{"compound": "iron digermanide", "space_group": "I4/mcm", "method": "SevenNet-0 (machine-learned potential)", "lowest q = 0 optical phonon frequency ν_opt (minus sign if imaginary) [cm-1]": -57.77}
{"compound": "Zr6N2O", "space_group": "P-31m", "method": "r2SCAN", "mean density of states in a window of roughly ±0.2 eV centred on EF [states/eV per atom]": 0.732}
{"compound": "27R-carborundum", "system": "+2% uniaxial strain along [0001], other dimensions held", "method": "Tersoff (force field)", "energy relative to the unstrained structure [meV atom⁻¹]": 6.833, "uniaxial tensile stress (negative in compression) [GPa]": 10.42}
{"compound": "HfPdZn2", "space_group": "P4/mmm", "method": "HSE06", "lowest q = 0 optical phonon frequency ν_opt (minus sign if imaginary) [cm-1]": 77.63}
{"compound": "NaBaBiWO6", "space_group": "F-43m", "method": "PBEsol", "volumetric mass density [g/cm3]": 7.153, "mean nearest-neighbour (NN) spacing [Å]": 2.174, "cell length a [Å]": 8.447, "⟨d⟩ from the Bi site to its 6 NNs [Å]": 2.302}
{"compound": "Zr6CN5", "space_group": "R32", "method": "r²SCAN+rVV10", "average volume per atom [Å³ per atom]": 12.5}
{"compound": "Zn2AsBr", "space_group": "I-42d", "method": "r2SCAN", "average volume per atom [Å³ per atom]": 24.9}
{"compound": "LiMgTlF4", "space_group": "I4mm", "method": "r2SCAN", "ΔEf [eV atom⁻¹]": -2.95}
{"compound": "AuSbO2", "space_group": "P2_1/m", "method": "AM05", "CBM effective mass [mₑ]": 0.55}
{"compound": "Sc2InGaO6", "space_group": "P-3m1", "method": "PBEsol", "ΔEf [eV atom⁻¹]": -2.54}
{"compound": "Mg4CdZnO6", "space_group": "P-3m1", "method": "PBEsol", "computed Eg [eV]": 2.19}
{"compound": "Ti3NbN4", "space_group": "I4/mmm", "method": "GFN1-xTB (tight binding)", "average volume per atom [Å³ per atom]": 8.5}
{"compound": "zinc tungsten oxide", "space_group": "I4_1/a", "method": "vdW-DF-cx", "average volume per atom [Å³ per atom]": 10.9, "experimental value": "ZnWO4 (P2/c): volume = 11.07 Å³/atom (293 K, diffraction)"}
{"compound": "Ca2ZnO2I2", "space_group": "C2/m", "method": "HSE06+BSE", "RI at 589 nm (incl. excitons)": 2.291}
{"compound": "FrRuF6", "space_group": "R-3m", "method": "MS0", "highest spin moment of any atom [Bohr magnetons]": 2.177}
{"compound": "AuGaI4", "space_group": "I-4", "method": "WC", "average volume per atom [Å³ per atom]": 37.5}
{"compound": "Na2LiTaS4", "space_group": "P-42m", "method": "r2SCAN", "CBM effective mass [mₑ]": 1.76}
{"compound": "MnFeAl2", "space_group": "P4/mmm", "method": "PBEsol", "remark": "without LO-TO splitting", "top zone-centre optical mode [cm-1]": 352}
{"compound": "BaScAgS2Se", "space_group": "Cmcm", "system": "at 3 GPa", "method": "r2SCAN", "average volume per atom [Å³ per atom]": 22.9}
{"compound": "AgGaSn2", "space_group": "P4/mmm", "method": "r²SCAN+rVV10+SOC", "remark": "doubtful", "mean Fermi velocity ⟨vF⟩ [10⁵ m/s]": 9.307}
{"compound": "Mg3BeSe4", "space_group": "P-43m", "method": "PBEsol", "isotropic aggregate VP [km s⁻¹]": 4.818, "speed of sound (shear waves, polycrystal) [km s⁻¹]": 2.397, "Debye temperature from elastic constants [K]": 279.3}
{"compound": "Ag2SbTe", "space_group": "P-6m2", "method": "MACE-MPA-0 (machine-learned potential)", "average volume per atom [Å³ per atom]": 25.1}
{"compound": "Hf2CB", "space_group": "I4_1/amd", "method": "PBEsol", "remark": "without LO-TO splitting", "top zone-centre optical mode [cm-1]": 603}
{"compound": "Hf8Co2MgAg", "space_group": "I4/mmm", "method": "PET-OMat-S (machine-learned potential)", "ΔEf [eV atom⁻¹]": -0.16}